First-principles data

Crystal & Symmetry & Theory & Remark & Magnetic moment per atom [Bohr magnetons per atom] & measured \\
\hline
clinopyroxene MgGeO3 & - & r2SCAN+rVV10 & - & 0.00 & - \\
lithium calcium copper nitride LiCa2CuN2 & P42/mnm, #136 & r2SCAN meta-GGA & - & 0.00 & - \\
hafnium tungsten selenide HfW17Se36 & P-6m2, #187 & r2SCAN+rVV10 & - & 0.00 & - \\
samarium gallium oxide Sm3GaO6 & Cmc21, #36 & r2SCAN meta-GGA & 4f moments left out & 0.00 & - \\
Zr6CoSn2 & P-62m & r2SCAN meta-GGA & - & 0.00 & - \\
Er2Mn2O7 & Fd-3m & r2SCAN meta-GGA & 4f moments left out; the magnetic order is undecided & 0.55 & saturation moment per atom = 1.718 μB (polycrystal, 2 K, magnetisation to 7 T) \\
NiIr3Si2 & P-4m2 & r2SCAN meta-GGA & - & 0.00 & - \\
Er7Ni2Te2 & Imm2 & r2SCAN+rVV10 & 4f moments left out; the magnetic order is undecided & 0.03 & - \\